Formula & Symmetry & Method & Mean atomic volume [Å3/atom] & measured \\
\hline
LiHgSi$_3$B$_3$O$_{12}$ & P-1 & r2SCAN & 10.8 & - \\
barium tungsten oxide (Ba$_4$WO$_7$) & P2$_1$ & HSE06 & 18.0 & - \\
NiGa2O4 & P4122 & HSE06 & 10.1 & - \\
thallium metavanadate & Pbcm & r2SCAN+U & 16.7 & - \\
Li$_5$IrPd$_4$In$_6$ intermetallic & F-43m & r2SCAN+rVV10 & 16.5 & - \\
zinc orthoborate & P-1 & HSE06 & 11.6 & Zn3(BO3)2 (Cc): volume 11.16 Å³/atom (diffraction) \\
nickel orthovanadate & R-3m & HSE06 & 10.6 & Ni3V2O8 (Cmce): volume 10.70 Å³/atom (diffraction) \\
Hf3HgB4Bi & P3m1 & PBEsol & 14.3 & - \\
BaSrPdTiO$_6$ & F-43m & r2SCAN & 12.4 & - \\
Zr$_2$MoAl$_3$ intermetallic & Cmcm & r2SCAN & 17.9 & - \\
silver copper vanadium fluoride (Ag$_{11}$CuV$_{12}$F$_{72}$) & P2/m & r2SCAN & 14.8 & - \\
titanium tantalum zinc carbide (Ti$_2$TaZnC$_2$) & P6$_3$/mmc & r2SCAN & 12.8 & - \\